First-principles data

At the r²SCAN level, Rb3Ca2Mo2O8(AsO4) (C2/c) shows a cell volume per atom of 18 Å³/atom.
At the r²SCAN level, Re7Os2Pt (Amm2) shows a cell volume per atom of 15 Å³/atom.
According to r²SCAN+rVV10, Al5Se8 (P-4) has a cell volume per atom of 25 Å³/atom.
According to r²SCAN, LiMg2N2 (P-3m1) has a cell volume per atom of 11 Å³/atom.
According to r²SCAN+U, CuGaTiO4 (C2/m) (no spin) has a cell volume per atom of 11 Å³/atom.
At the r²SCAN+U level, ZnNi2SeO6 (R-3) shows a cell volume per atom of 10 Å³/atom.
At the r²SCAN level, FeRu5B12 (Pmm2) shows a cell volume per atom of 9 Å³/atom.
At the r²SCAN+rVV10 level, HgGeSe3 (P2221) shows a cell volume per atom of 28 Å³/atom.
According to r²SCAN, SrMgO2 (Pnma) has a cell volume per atom of 14 Å³/atom.
In experiments on MnNiSb (F-43m), the volume is 17.35 Å³/atom (diffraction). According to r²SCAN, C1b MnNiSb has a cell volume per atom of 17 Å³/atom.
At the r²SCAN level, rhombohedral BiAlO3 (R3c) shows a cell volume per atom of 11 Å³/atom.
According to r²SCAN, Tb2Au2Sn (P4/mbm) has a cell volume per atom of 23 Å³/atom.
At the r²SCAN level, V3Si2N6 (R3m) shows a cell volume per atom of 10 Å³/atom.
According to r²SCAN, Be5Te4S (I-4) has a cell volume per atom of 21 Å³/atom.
According to r²SCAN, NaBa2SrTi2Ta2O12 (R-3m) has a cell volume per atom of 13 Å³/atom.
At the B3LYP level, Li2Ti3Pd2AuAl3 (Imm2) shows a cell volume per atom of 16 Å³/atom.
According to r²SCAN, YZrCoNiSb2 (R3m) has a cell volume per atom of 20 Å³/atom.
At the r²SCAN level, ZrTa2C2 (Immm) shows a cell volume per atom of 14 Å³/atom.
As measured, Gd2Mo3O12 (C2/c) has a volume of 13.74 Å³/atom (300 K, diffraction). According to r²SCAN, Gd2Mo3O12 (C2/c) has a cell volume per atom of 14 Å³/atom.
According to SCAN, HfIr3H (Pm-3m) has a cell volume per atom of 12 Å³/atom.
At the r²SCAN+rVV10 level, PtGeTe (P213) shows a cell volume per atom of 21 Å³/atom.
According to r²SCAN, CaBeP2 (Pnma) has a cell volume per atom of 17 Å³/atom.
According to r²SCAN, Ti4V4Fe14NiBeSi8 (F-43m) has a cell volume per atom of 11 Å³/atom.
At the r²SCAN+rVV10 level, Ge3Te2Cl6 (P2_1/c) shows a cell volume per atom of 33 Å³/atom.
According to r²SCAN, Ag6TeO12 (R-3) has a cell volume per atom of 12 Å³/atom.
Measurements on PbPdO2 (Imma) find a volume of 15.05 Å³/atom (diffraction). At the r²SCAN level, lead palladium oxide (I4/mmm) shows a cell volume per atom of 18 Å³/atom.
According to r²SCAN, HfSn2O6 (P4_2/mnm) has a cell volume per atom of 12 Å³/atom.
According to r²SCAN+rVV10, PbGe3Te4 (R3m) has a cell volume per atom of 30 Å³/atom.
At the PBEsol level, Al7Ge2Si5Se6 (P3m1) shows a cell volume per atom of 24 Å³/atom.
According to r²SCAN, TaNbMoSi6 (P3_112) has a cell volume per atom of 14 Å³/atom.
According to r²SCAN, HgAlSbTe (Pmm2) has a cell volume per atom of 32 Å³/atom.
At the r²SCAN+D4 level, Pu2Te5 (Cmcm) shows a cell volume per atom of 30 Å³/atom.